First-principles data

* Sc$_3$Se in Cmcm: r2SCAN (remark: without LO-TO splitting) maximum zone-center phonon frequency (no LO-TO splitting) 254 1/cm
* YRu$_2$Ga$_2$C in P4/mmm, lattice fixed to that of YFe$_2$Ga$_2$C: HSE06 (remark: without LO-TO splitting) maximum zone-center phonon frequency (no LO-TO splitting) 745 1/cm
* EuAgTeF in P4/nmm: SevenNet-0 (machine-learned potential) (remark: without LO-TO splitting) maximum zone-center phonon frequency (no LO-TO splitting) 241 1/cm
* PtPbF$_6$ in R-3: r2SCAN (remark: without LO-TO splitting) maximum zone-center phonon frequency (no LO-TO splitting) 591 1/cm
* MnFeInGa in Pmmm, (010) biaxial strain, ε = -1%: PBEsol (remark: without LO-TO splitting) maximum zone-center phonon frequency (no LO-TO splitting) 252 1/cm
* CaMg$_2$N$_2$O$_8$ in P-3: r2SCAN (remark: without LO-TO splitting) maximum zone-center phonon frequency (no LO-TO splitting) 1106 1/cm
* Na$_2$BaP$_2$ in I4/mmm: PET-MAD-S 1.6 (machine-learned potential) (remark: without LO-TO splitting) maximum zone-center phonon frequency (no LO-TO splitting) 396 1/cm
* CaB2C2 in I4/mcm: r2SCAN (remark: without LO-TO splitting) maximum zone-center phonon frequency (no LO-TO splitting) 1297 1/cm
* Rb$_2$MgHgF$_6$ in Fm-3m: PBEsol (remark: without LO-TO splitting) maximum zone-center phonon frequency (no LO-TO splitting) 490 1/cm
* rutile-type ZrO2 in P42/mnm, at 8 GPa: PET-OMat-S (machine-learned potential) (remark: without LO-TO splitting) maximum zone-center phonon frequency (no LO-TO splitting) 791 1/cm [experiment: ZrO2 (monoclinic, P21/c) at ambient pressure: highest zone-centre phonon = 753 cm⁻¹ (powder, Raman spectroscopy)]
* Si3C in P-3m1, +3% uniaxial strain along [11-20]: vdW-DF2 (remark: without LO-TO splitting) maximum zone-center phonon frequency (no LO-TO splitting) 699 1/cm
* CdI2-type PdTe$_2$: AM05 (remark: without LO-TO splitting) maximum zone-center phonon frequency (no LO-TO splitting) 180 1/cm
* Pd$_5$Zn$_2$Cu in I4/mmm: PBEsol (remark: without LO-TO splitting) maximum zone-center phonon frequency (no LO-TO splitting) 257 1/cm
* Ba$_2$ZrSnO$_6$ in Fm-3m: r2SCAN (remark: without LO-TO splitting) maximum zone-center phonon frequency (no LO-TO splitting) 778 1/cm
* SnGeSi6 in Cm: r2SCAN (remark: without LO-TO splitting) maximum zone-center phonon frequency (no LO-TO splitting) 480 1/cm
* La$_2$PdSn$_3$ in Cm: MACE-MPA-0 (machine-learned potential) (remark: without LO-TO splitting) maximum zone-center phonon frequency (no LO-TO splitting) 170 1/cm
* Ca$_2$CrSbO$_6$ in C2/m: PET-OMat-S (machine-learned potential) (remark: without LO-TO splitting) maximum zone-center phonon frequency (no LO-TO splitting) 723 1/cm
* HfSSe in P3m1, at a pressure of 0.5 GPa: HSE06+D3(BJ) (remark: without LO-TO splitting) maximum zone-center phonon frequency (no LO-TO splitting) 340 1/cm
* CsRbK$_2$ZnSb$_2$ in R3m: PET-OMat-S (machine-learned potential) (remark: without LO-TO splitting) maximum zone-center phonon frequency (no LO-TO splitting) 270 1/cm
* Ga$_3$P$_2$Sb in I-4m2, at a pressure of 3 GPa: r2SCAN (remark: without LO-TO splitting) maximum zone-center phonon frequency (no LO-TO splitting) 367 1/cm [experiment: Ga3P2Sb (alloy, F-43m): highest zone-centre phonon = 335 cm⁻¹ (film, Raman scattering)]
* Th$_2$NSbO in P3m1: PBEsol (remark: without LO-TO splitting) maximum zone-center phonon frequency (no LO-TO splitting) 479 1/cm
* Mn$_2$Ru$_4$Al$_3$In$_3$ in I4/mmm: r2SCAN (remark: without LO-TO splitting) maximum zone-center phonon frequency (no LO-TO splitting) 316 1/cm
* YHBrI in P6$_3$mc: MACE-MPA-0+D3(BJ) (machine-learned potential) (remark: without LO-TO splitting) maximum zone-center phonon frequency (no LO-TO splitting) 978 1/cm
* In2GaAlP4 in Pm, -3% uniaxial strain along [010], other dimensions held: PBEsol (remark: without LO-TO splitting) maximum zone-center phonon frequency (no LO-TO splitting) 430 1/cm